{"compound": "BiIn₂GaO₆", "space_group": "R3", "method": "PET-MAD-S 1.6 (machine-learned potential)", "elastic modulus C44 [GPa]": 59.22}
{"compound": "ThBiTe", "space_group": "P4/nmm", "method": "PET-OMat-S (machine-learned potential)", "elastic modulus C44 [GPa]": 24.82, "Poisson's ratio from the Hill-averaged bulk and shear moduli": 0.316, "polycrystalline longitudinal elastic wave velocity v_l [km s⁻¹]": 3.196, "transverse elastic wave velocity in the polycrystal [km s⁻¹]": 1.658, "Debye temperature from elastic constants [K]": 174.9}
{"compound": "CrZrCN", "space_group": "R3m", "method": "PET-OMat-S (machine-learned potential)", "remark": "not the ground state", "elastic modulus C44 [GPa]": 136.4, "Poisson's ratio from the Hill-averaged bulk and shear moduli": 0.257, "polycrystalline longitudinal elastic wave velocity v_l [km s⁻¹]": 7.935, "transverse elastic wave velocity in the polycrystal [km s⁻¹]": 4.537, "Debye temperature from elastic constants [K]": 679.4}
{"compound": "Nb₂Mo", "space_group": "P3̄m1", "method": "PET-OMAD-S (machine-learned potential)", "elastic modulus C44 [GPa]": 62.27, "Poisson's ratio from the Hill-averaged bulk and shear moduli": 0.377, "polycrystalline longitudinal elastic wave velocity v_l [km s⁻¹]": 5.102, "transverse elastic wave velocity in the polycrystal [km s⁻¹]": 2.264, "Debye temperature from elastic constants [K]": 297.6}
{"compound": "NaEuCd2", "space_group": "P4/mmm", "method": "SevenNet-l3i5 (machine-learned potential)", "elastic modulus C44 [GPa]": 9.98, "Poisson's ratio from the Hill-averaged bulk and shear moduli": 0.273, "polycrystalline longitudinal elastic wave velocity v_l [km s⁻¹]": 2.176, "transverse elastic wave velocity in the polycrystal [km s⁻¹]": 1.215, "Debye temperature from elastic constants [K]": 129.6}
{"compound": "YPbPS", "space_group": "P4/mmm", "method": "SevenNet-0 (machine-learned potential)", "elastic modulus C44 [GPa]": 16.70, "Poisson's ratio from the Hill-averaged bulk and shear moduli": 0.315, "polycrystalline longitudinal elastic wave velocity v_l [km s⁻¹]": 4.276, "transverse elastic wave velocity in the polycrystal [km s⁻¹]": 2.223, "Debye temperature from elastic constants [K]": 254.9}
{"compound": "InGaAlN₃", "space_group": "P3m1", "method": "MACE-MPA-0 (machine-learned potential)", "elastic modulus C44 [GPa]": 66.79, "Poisson's ratio from the Hill-averaged bulk and shear moduli": 0.279, "Vickers hardness (empirical model) [GPa]": 12.18, "polycrystalline longitudinal elastic wave velocity v_l [km s⁻¹]": 6.897, "transverse elastic wave velocity in the polycrystal [km s⁻¹]": 3.817, "Debye temperature from elastic constants [K]": 543.1}
{"compound": "In₂PAs", "space_group": "P4̄m2", "method": "DFT-PBE", "remark": "doubtful", "elastic modulus C44 [GPa]": 34.93, "Poisson's ratio from the Hill-averaged bulk and shear moduli": 0.288, "Vickers hardness (empirical model) [GPa]": 4.004, "polycrystalline longitudinal elastic wave velocity v_l [km s⁻¹]": 4.247, "transverse elastic wave velocity in the polycrystal [km s⁻¹]": 2.319, "Debye temperature from elastic constants [K]": 252.8}
{"compound": "ZrGeO₄", "space_group": "I4̄m2", "method": "MACE-MPA-0 (machine-learned potential)", "elastic modulus C44 [GPa]": 46.61, "Poisson's ratio from the Hill-averaged bulk and shear moduli": 0.354, "polycrystalline longitudinal elastic wave velocity v_l [km s⁻¹]": 6.948, "transverse elastic wave velocity in the polycrystal [km s⁻¹]": 3.303, "Debye temperature from elastic constants [K]": 470.8}
{"compound": "fluorite-type PtGa2", "space_group": "Fm-3m", "system": "on the lattice of PtAl2", "method": "DFT-PBEsol", "elastic modulus C44 [GPa]": 29.83}
{"compound": "SnGeSSe", "space_group": "P3m1", "method": "SevenNet-l3i5 (machine-learned potential)", "elastic modulus C44 [GPa]": 9.34, "Poisson's ratio from the Hill-averaged bulk and shear moduli": 0.398, "polycrystalline longitudinal elastic wave velocity v_l [km s⁻¹]": 2.890, "transverse elastic wave velocity in the polycrystal [km s⁻¹]": 1.191, "Debye temperature from elastic constants [K]": 134.6}
{"compound": "WCr₃Al₂C₂", "space_group": "P3m1", "method": "PET-OMat-S (machine-learned potential)", "elastic modulus C44 [GPa]": 110.6, "Poisson's ratio from the Hill-averaged bulk and shear moduli": 0.241, "polycrystalline longitudinal elastic wave velocity v_l [km s⁻¹]": 6.633, "transverse elastic wave velocity in the polycrystal [km s⁻¹]": 3.875, "Debye temperature from elastic constants [K]": 562.0}
{"compound": "rock salt HfN", "space_group": "Fm3̄m", "method": "DFT-PBE", "elastic modulus C44 [GPa]": 113.8, "Poisson's ratio from the Hill-averaged bulk and shear moduli": 0.260, "polycrystalline longitudinal elastic wave velocity v_l [km s⁻¹]": 5.881, "transverse elastic wave velocity in the polycrystal [km s⁻¹]": 3.347, "Debye temperature from elastic constants [K]": 490.6, "measured": "C44 = 150 GPa (295 K, neutron scattering), Poisson's ratio = 0.28 (sound velocity), Debye temperature = 421 K (B1, calorimetric, computed per mole of metal atoms, not per mole of all atoms, low-temperature specific heat)"}
{"compound": "VWCO", "space_group": "P3m1", "method": "DFT-PBE", "elastic modulus C44 [GPa]": -46.29}
{"compound": "Al5P3N2", "space_group": "R3m", "method": "MACE-MPA-0 (machine-learned potential)", "elastic modulus C44 [GPa]": 38.27}
{"compound": "NbZr2O6", "space_group": "P-3m1", "method": "MACE-MPA-0 (machine-learned potential)", "elastic modulus C44 [GPa]": 148.6, "Poisson's ratio from the Hill-averaged bulk and shear moduli": 0.344, "polycrystalline longitudinal elastic wave velocity v_l [km s⁻¹]": 7.689, "transverse elastic wave velocity in the polycrystal [km s⁻¹]": 3.749, "Debye temperature from elastic constants [K]": 561.8}
{"compound": "Mo₄GaCP₂", "space_group": "P3̄m1", "method": "SevenNet-0 (machine-learned potential)", "elastic modulus C44 [GPa]": 61.73, "Poisson's ratio from the Hill-averaged bulk and shear moduli": 0.399, "polycrystalline longitudinal elastic wave velocity v_l [km s⁻¹]": 6.316, "transverse elastic wave velocity in the polycrystal [km s⁻¹]": 2.590, "Debye temperature from elastic constants [K]": 360.5}
{"compound": "SbRuO₃", "space_group": "R3c", "method": "SevenNet-l3i5 (machine-learned potential)", "elastic modulus C44 [GPa]": 58.00, "Poisson's ratio from the Hill-averaged bulk and shear moduli": 0.383, "polycrystalline longitudinal elastic wave velocity v_l [km s⁻¹]": 5.126, "transverse elastic wave velocity in the polycrystal [km s⁻¹]": 2.232, "Debye temperature from elastic constants [K]": 321.1}
{"compound": "Cd₄Mg₂SeS₅", "space_group": "P3m1", "method": "MACE-MPA-0+D3(BJ) (machine-learned potential)", "elastic modulus C44 [GPa]": 10.73, "Poisson's ratio from the Hill-averaged bulk and shear moduli": 0.390, "polycrystalline longitudinal elastic wave velocity v_l [km s⁻¹]": 4.223, "transverse elastic wave velocity in the polycrystal [km s⁻¹]": 1.794, "Debye temperature from elastic constants [K]": 206.9}
{"compound": "TiCoPd₃Si₁₀", "space_group": "R3m", "method": "PET-OMat-S (machine-learned potential)", "elastic modulus C44 [GPa]": 40.01, "Poisson's ratio from the Hill-averaged bulk and shear moduli": 0.353, "polycrystalline longitudinal elastic wave velocity v_l [km s⁻¹]": 5.962, "transverse elastic wave velocity in the polycrystal [km s⁻¹]": 2.845, "Debye temperature from elastic constants [K]": 381.5}
{"compound": "Cs2TeCl3Br3", "space_group": "R3m", "method": "PET-OMAD-S+D3(BJ) (machine-learned potential)", "elastic modulus C44 [GPa]": 7.60, "Poisson's ratio from the Hill-averaged bulk and shear moduli": 0.274, "polycrystalline longitudinal elastic wave velocity v_l [km s⁻¹]": 2.502, "transverse elastic wave velocity in the polycrystal [km s⁻¹]": 1.395, "Debye temperature from elastic constants [K]": 147.1}
{"compound": "wurtzite CdTe", "method": "Stillinger-Weber (force field)", "elastic modulus C44 [GPa]": 18.22, "Poisson's ratio from the Hill-averaged bulk and shear moduli": 0.298, "polycrystalline longitudinal elastic wave velocity v_l [km s⁻¹]": 3.435, "transverse elastic wave velocity in the polycrystal [km s⁻¹]": 1.844, "Debye temperature from elastic constants [K]": 189.3, "measured": "CdTe (cubic, F-43m): Debye temperature = 160 K; CdTe (zincblende, F-43m): Poisson's ratio = 0.41, longitudinal speed of sound = 3.4 km/s (300 K), transverse speed of sound = 1.7 km/s (300 K)"}
{"compound": "MoCo₂Al", "space_group": "P4/mmm", "method": "SevenNet-l3i5 (machine-learned potential)", "remark": "doubtful: the cell is unstable against strain in DFT", "elastic modulus C44 [GPa]": 85.76, "Poisson's ratio from the Hill-averaged bulk and shear moduli": 0.435, "polycrystalline longitudinal elastic wave velocity v_l [km s⁻¹]": 5.879, "transverse elastic wave velocity in the polycrystal [km s⁻¹]": 1.995, "Debye temperature from elastic constants [K]": 291.5}
{"compound": "GaAlN₂", "space_group": "R3̄m", "method": "PET-OMAD-S (machine-learned potential)", "elastic modulus C44 [GPa]": 128.9, "Poisson's ratio from the Hill-averaged bulk and shear moduli": 0.239, "polycrystalline longitudinal elastic wave velocity v_l [km s⁻¹]": 8.923, "transverse elastic wave velocity in the polycrystal [km s⁻¹]": 5.227, "Debye temperature from elastic constants [K]": 834.0}
{"compound": "Mg2SnSiN4", "space_group": "I-4", "method": "PET-OMAD-S (machine-learned potential)", "elastic modulus C44 [GPa]": 113.6, "Poisson's ratio from the Hill-averaged bulk and shear moduli": 0.293, "polycrystalline longitudinal elastic wave velocity v_l [km s⁻¹]": 7.531, "transverse elastic wave velocity in the polycrystal [km s⁻¹]": 4.073, "Debye temperature from elastic constants [K]": 587.1}
{"compound": "In₄Te₂SeS", "space_group": "P3m1", "method": "PET-OMat-S+D3(BJ) (machine-learned potential)", "elastic modulus C44 [GPa]": 7.94, "Poisson's ratio from the Hill-averaged bulk and shear moduli": 0.296}
{"compound": "W", "space_group": "Im-3m", "method": "AM05", "elastic modulus C44 [GPa]": 158.0, "measured": "C44 = 151.4 GPa (single crystal)"}
{"compound": "Co₂CuAl₂", "space_group": "I4/mmm", "method": "SevenNet-l3i5 (machine-learned potential)", "elastic modulus C44 [GPa]": 79.44, "Poisson's ratio from the Hill-averaged bulk and shear moduli": 0.356, "polycrystalline longitudinal elastic wave velocity v_l [km s⁻¹]": 6.061, "transverse elastic wave velocity in the polycrystal [km s⁻¹]": 2.864, "Debye temperature from elastic constants [K]": 414.6}
{"compound": "LiNaTa₂O₆", "space_group": "R3", "method": "SevenNet-l3i5 (machine-learned potential)", "elastic modulus C44 [GPa]": 58.12, "Poisson's ratio from the Hill-averaged bulk and shear moduli": 0.241, "polycrystalline longitudinal elastic wave velocity v_l [km s⁻¹]": 5.248, "transverse elastic wave velocity in the polycrystal [km s⁻¹]": 3.066, "Debye temperature from elastic constants [K]": 445.9}
{"compound": "hexagonal WN", "space_group": "P6̄m2", "method": "PET-OMAD-S (machine-learned potential)", "elastic modulus C44 [GPa]": 79.72}
{"compound": "Zr2Hf3N5", "space_group": "I4/mmm", "method": "PET-OMat-S (machine-learned potential)", "elastic modulus C44 [GPa]": 101.9, "Poisson's ratio from the Hill-averaged bulk and shear moduli": 0.273, "polycrystalline longitudinal elastic wave velocity v_l [km s⁻¹]": 6.194, "transverse elastic wave velocity in the polycrystal [km s⁻¹]": 3.460, "Debye temperature from elastic constants [K]": 503.1}
{"compound": "NiZnTi₂O₆", "space_group": "R3", "method": "rigid-ion Morse (force field)", "elastic modulus C44 [GPa]": 54.10, "Poisson's ratio from the Hill-averaged bulk and shear moduli": 0.300, "polycrystalline longitudinal elastic wave velocity v_l [km s⁻¹]": 7.380, "transverse elastic wave velocity in the polycrystal [km s⁻¹]": 3.942, "Debye temperature from elastic constants [K]": 601.0}